{"compound": "cadmium tin phosphide chalcopyrite", "method": "Boltzmann equation in the hybrid HSE06", "share of the lattice thermal conductivity that is tunnelling between modes at 300 K by the Boltzmann equation in HSE06 [%]": 0.64, "ratio of the lattice thermal conductivity in HSE06 at 300 K in the best direction to that in the worst": 1.05, "lattice thermal conductivity in HSE06 at 300 K in the worst direction [W/(m K)]": 19.39, "mean width of the phonons, as a share of their frequency, in HSE06 at 300 K [%]": 0.5, "mean lattice thermal conductivity at 300 K by the Boltzmann equation in HSE06 [W/(m K)]": 19.73, "experiment": "thermal conductivity = 14 W/(m K) (chalcopyrite, 300 K)"}
{"compound": "SrB2O4", "space_group": "Pbcn", "method": "Boltzmann equation in the hybrid HSE06", "share of the lattice thermal conductivity that is tunnelling between modes at 300 K by the Boltzmann equation in HSE06 [%]": 6.87, "ratio of the best direction's lattice thermal conductivity to the worst's at 300 K by the Boltzmann equation in HSE06": 4.42, "lattice thermal conductivity in its worst direction at 300 K by the Boltzmann equation in HSE06 [W/(m K)]": 2.16, "mean width of the phonons, as a share of their frequency, at 300 K by the Boltzmann equation in HSE06 [%]": 4.01, "mean lattice thermal conductivity at 300 K by the Boltzmann equation in HSE06 [W/(m K)]": 4.68, "mean lattice thermal conductivity in HSE06 at 300 K in grains of 20 nm [W/(m K)]": 3.14}
{"compound": "monoclinic copper indium selenide Cu2InSe3", "space_group": "Cc", "method": "Boltzmann equation in the hybrid HSE06", "share of the lattice thermal conductivity that is tunnelling between modes at 300 K by the Boltzmann equation in HSE06 [%]": 2.46, "mean width of the phonons, as a share of their frequency, in HSE06 at 300 K [%]": 2.0}
{"compound": "Al4SnO7", "space_group": "Pmn21", "method": "Boltzmann equation in the hybrid HSE06", "share of the lattice thermal conductivity that is tunnelling between modes at 300 K by the Boltzmann equation in HSE06 [%]": 4.48, "mean width of the phonons, as a share of their frequency, at 300 K by the Boltzmann equation in HSE06 [%]": 1.09}
{"compound": "chalcopyrite MgSiAs2", "space_group": "I-42d", "method": "Boltzmann equation in the hybrid HSE06", "share of the lattice thermal conductivity that is tunnelling between modes at 300 K by the Boltzmann equation in HSE06 [%]": 1.00, "ratio of the best direction's lattice thermal conductivity to the worst's at 300 K by the Boltzmann equation in HSE06": 1.00, "lattice thermal conductivity in its worst direction at 300 K by the Boltzmann equation in HSE06 [W/(m K)]": 19.94, "mean width of the phonons, as a share of their frequency, at 300 K by the Boltzmann equation in HSE06 [%]": 0.50, "mean lattice thermal conductivity in HSE06 at 300 K [W/(m K)]": 20.0}
{"compound": "Ba2NdSbO6", "space_group": "R-3", "method": "Boltzmann equation in the hybrid HSE06", "share of the lattice thermal conductivity that is tunnelling between modes at 300 K by the Boltzmann equation in HSE06 [%]": 27.66, "ratio of the best direction's lattice thermal conductivity to the worst's at 300 K by the Boltzmann equation in HSE06": 1.08, "lattice thermal conductivity in its worst direction at 300 K by the Boltzmann equation in HSE06 [W/(m K)]": 1.30, "mean width of the phonons, as a share of their frequency, at 300 K by the Boltzmann equation in HSE06 [%]": 4.81, "mean lattice thermal conductivity in HSE06 at 300 K [W/(m K)]": 1.33}
{"compound": "hexagonal indium aluminum oxide InAlO3", "space_group": "P63/mmc", "method": "Boltzmann equation in the hybrid HSE06", "share of the lattice thermal conductivity that is tunnelling between modes at 300 K by the Boltzmann equation in HSE06 [%]": 1.03, "ratio of the best direction's lattice thermal conductivity to the worst's at 300 K by the Boltzmann equation in HSE06": 1.17, "lattice thermal conductivity in its worst direction at 300 K by the Boltzmann equation in HSE06 [W/(m K)]": 24.50, "mean width of the phonons, as a share of their frequency, at 300 K by the Boltzmann equation in HSE06 [%]": 1.08, "mean lattice thermal conductivity in HSE06 at 300 K [W/(m K)]": 27.4}
{"compound": "cubic zirconium titanium fluoride ZrTiF6", "space_group": "Fm-3m", "method": "Boltzmann equation in the hybrid HSE06", "share of the lattice thermal conductivity that is tunnelling between modes at 300 K by the Boltzmann equation in HSE06 [%]": 12.60, "mean width of the phonons, as a share of their frequency, at 300 K by the Boltzmann equation in HSE06 [%]": 4.96}
{"compound": "monoclinic SrSn(PO4)2", "space_group": "C2/c", "method": "Boltzmann equation in the hybrid HSE06", "share of the lattice thermal conductivity that is tunnelling between modes at 300 K by the Boltzmann equation in HSE06 [%]": 13.15, "ratio of the best direction's lattice thermal conductivity to the worst's at 300 K by the Boltzmann equation in HSE06": 1.85, "lattice thermal conductivity in its worst direction at 300 K by the Boltzmann equation in HSE06 [W/(m K)]": 1.81, "mean width of the phonons, as a share of their frequency, at 300 K by the Boltzmann equation in HSE06 [%]": 2.59, "mean lattice thermal conductivity in HSE06 at 300 K [W/(m K)]": 2.58}
{"compound": "La2O2Te", "space_group": "P-3m1", "method": "Boltzmann equation in the hybrid HSE06", "share of the lattice thermal conductivity that is tunnelling between modes at 300 K by the Boltzmann equation in HSE06 [%]": 2.00, "ratio of the best direction's lattice thermal conductivity to the worst's at 300 K by the Boltzmann equation in HSE06": 1.19, "lattice thermal conductivity in its worst direction at 300 K by the Boltzmann equation in HSE06 [W/(m K)]": 7.12, "mean width of the phonons, as a share of their frequency, at 300 K by the Boltzmann equation in HSE06 [%]": 2.30, "mean lattice thermal conductivity in HSE06 at 300 K [W/(m K)]": 7.6}
{"compound": "tetragonal cadmium zinc telluride CdZnTe2", "space_group": "I-42d", "method": "Boltzmann equation in the hybrid HSE06", "share of the lattice thermal conductivity that is tunnelling between modes at 300 K by the Boltzmann equation in HSE06 [%]": 2.00, "ratio of the best direction's lattice thermal conductivity to the worst's at 300 K by the Boltzmann equation in HSE06": 1.06, "lattice thermal conductivity in its worst direction at 300 K by the Boltzmann equation in HSE06 [W/(m K)]": 5.73, "mean width of the phonons, as a share of their frequency, at 300 K by the Boltzmann equation in HSE06 [%]": 1.20, "mean lattice thermal conductivity in HSE06 at 300 K [W/(m K)]": 5.96, "experiment": "Cd0.5Zn0.5Te (alloy, F-43m): thermal conductivity = 2.473 W/(m K) (295 K, photopyroelectric diffusivity and effusivity)"}
{"compound": "monoclinic zinc beryllium telluride ZnBe2Te3", "space_group": "Cc", "method": "Boltzmann equation in the hybrid HSE06", "share of the lattice thermal conductivity that is tunnelling between modes at 300 K by the Boltzmann equation in HSE06 [%]": 0.56, "ratio of the best direction's lattice thermal conductivity to the worst's at 300 K by the Boltzmann equation in HSE06": 1.13, "lattice thermal conductivity in its worst direction at 300 K by the Boltzmann equation in HSE06 [W/(m K)]": 16.85, "mean width of the phonons, as a share of their frequency, at 300 K by the Boltzmann equation in HSE06 [%]": 0.49, "mean lattice thermal conductivity in HSE06 at 300 K [W/(m K)]": 18.07}